Calculated properties

r2SCAN+D3(BJ) gives rhombohedral As2SSe2 (space group R-3m) (4 GPa) a length of lattice vector a of 3.658 Å, a cell parameter along the c axis of 26.32 Å, a density ρ of 5.551 g/cc, a mean nearest-neighbour (NN) spacing of 2.590 Å, a shortest center-to-vertex distance in the As coordination polyhedron of 2.574 Å and a largest As–ligand distance in the first coordination shell of 2.651 Å.

PBEsol predicts that tetragonal EuCuSF (space group P4/nmm) (+2% strain applied along the [001] axis) has a length of lattice vector a of 3.811 Å, a cell parameter along the c axis of 8.636 Å, a density ρ of 7.060 g/cc, a mean nearest-neighbour (NN) spacing of 2.420 Å, a shortest center-to-vertex distance in the S coordination polyhedron of 2.391 Å and a largest S–ligand distance in the first coordination shell of 2.391 Å. Experimentally, unstrained EuCuSF (P4/nmm) has a = 3.947, c = 8.643 Å.

r2SCAN+rVV10 predicts that rhombohedral Sc2SeTe2 (space group R-3m) (+2.4% (0001) biaxial strain) has a length of lattice vector a of 4.091 Å, a cell parameter along the c axis of 29.40 Å, a density ρ of 4.958 g/cc, a mean nearest-neighbour (NN) spacing of 2.847 Å, a shortest center-to-vertex distance in the Sc coordination polyhedron of 2.834 Å and a largest Sc–ligand distance in the first coordination shell of 2.899 Å.

r2SCAN predicts that orthorhombic Y-Zn-Ga compound YZnGa (space group Imm2) has a length of lattice vector a of 4.346 Å, a cell parameter along the b axis of 7.342 Å, a cell parameter along the c axis of 7.535 Å, a density ρ of 6.188 g/cc and a mean nearest-neighbour (NN) spacing of 2.705 Å.